Within DFT-HSE06, Cs3NaNb4O12 (Im-3m) is found to have a volume of 13.4 Å³ per atom.
tetragonal Sr3Sc2O7 (I4/mmm) ((001)-plane biaxial strain: -0.75%) was studied in DFT-r2SCAN, where its volume equals 14.4 Å³ per atom.
Within DFT-PBEsol, tetragonal Sr2HfTiO6 (P4mm) is found to have a volume of 12.8 Å³ per atom.
Within DFT-PBEsol, rhombohedral ordered Al0.5In0.5Se (R3m) is found to have a volume of 22.6 Å³ per atom.
monoclinic InGa3N3Sb (Cm) was studied in DFT-r2SCAN, where its volume equals 16.0 Å³ per atom.
monoclinic Si2H2Cl4 (P21/c) (+1% axial strain in the [001] direction) was studied in r²SCAN+rVV10, where its volume equals 22.7 Å³ per atom.
Within DFT-HSE06, VPt3 (P63/mmc) (spins ferromagnetic) is found to have a volume of 14.7 Å³ per atom. When VPt3 (Pm-3m) is measured, the volume is 14.59 Å³/atom (diffraction).
Within HSE06+D3, monoclinic C4H12Ag2N4O8Pt (P21/c) (under 2 GPa) is found to have a volume of 9.6 Å³ per atom. As measured, C4H12Ag2N4O8Pt (P21/c) at ambient pressure has a volume of 10.39 Å³/atom (120 K, diffraction).
hexagonal Ti4GaSn (P-6m2) was studied in MS-PBEl, where its volume equals 17.1 Å³ per atom.
trigonal CaPdPO6 (P312) ((0001)-plane biaxial strain: -2.4%) was studied in TM, where its volume equals 11.2 Å³ per atom.
Within DFT-r2SCAN, IrBiTe (Pmn21) is found to have a volume of 24.6 Å³ per atom.
Within N12, tetragonal FePt2Ag (P4/mmm) is found to have a volume of 14.7 Å³ per atom.
Within r²SCAN+D3(BJ), monoclinic TiSnS2Se2 (Cm) is found to have a volume of 23.0 Å³ per atom.
hexagonal Ga2AlN2As (P63mc) was studied in r²SCAN+rVV10, where its volume equals 15.3 Å³ per atom.
Within MACE-MPA-0 (machine-learned potential), tetragonal GeSnSTe (P4/mmm) is found to have a volume of 26.5 Å³ per atom.
triclinic C4H20B4Cl2N2O6 (P-1) (under 0.5 GPa) was studied in rVV10, where its volume equals 9.1 Å³ per atom.